Calculated properties

Crystal  Symmetry  Theory  Volume per atom [A^3/atom]  experiment
Rb3LuCl6  Fm-3m  PBE  37.0  -
Cu2MnO4  Fd-3m  r2SCAN  10.1  -
Ti7Fe9Si2  R-3m  PBE  13.1  -
BiInSe3  R3m  optB86b-vdW  27.2  -
PtAuSn5Bi2  R3m  r2SCAN  27.2  -
FeNBr2  C2  r²SCAN+U+rVV10  24.4  -
calcium superoxide  I41/amd  r2SCAN  14.1  -
Sc2CoSi2  C2/m  PBE  16.1  -
Mg3Ni5Ga2H3  P4/mmm  r2SCAN  10.6  -
ScNiGa5  P4/mmm  r2SCAN  15.9  -
H2SiO  P21/m  r²SCAN+D4  12.7  -
Ti2O3(SO4)  F222  HSE06  17.8  -
Sc2ZrAs2Se2  P2/c  r²SCAN+rVV10  22.8  -
K2HfS3  Cmc21  PBE  29.5  -
AuScF6  Cmcm  r²SCAN+rVV10  15.4  -
KMoCl4  P-1  r²SCAN+rVV10  24.3  -
Ag3NiF6  P-1  r²SCAN+U  13.3  -
boron oxide  C2  r2SCAN  12.5  B2O3 (P3121): volume 9.05 Å³/atom (diffraction)
SrThBr6  Pmma  r²SCAN+rVV10  29.8  -
Li2NiBN  Cmcm  PBE  10.4  -
NaLiB2O4  I-4  r2SCAN  7.9  -
LaBiO2Te  Pnma  r2SCAN  21.3  -
niobium pentafluoride  C2/m  r2SCAN  14.8  -
HgPtF4  I4/mcm  r2SCAN  14.1  -